Simulation summary

Q: What does r2SCAN give for Li5N (C2/c)?
A: The V/N is 13.6 Å3/atom.

Q: What does LAK give for K2CsP (Fm-3m)?
A: The magnetic moment is 0.00 Bohr magnetons per atom.

Measurements on AgNbO3 (Pbcm) find an optical gap of 2.8 eV (roughly, at an unstated temperature, by optical absorption, on a polycrystal).
Task: estimate the r2SCAN result for silver metaniobate (I41).
Answer: calculated band gap 2.20 eV

Q: What does HSE06 give for Mn4CdLi5Rb5Se10 (Cm)?
A: The calculated band gap is 2.94 eV.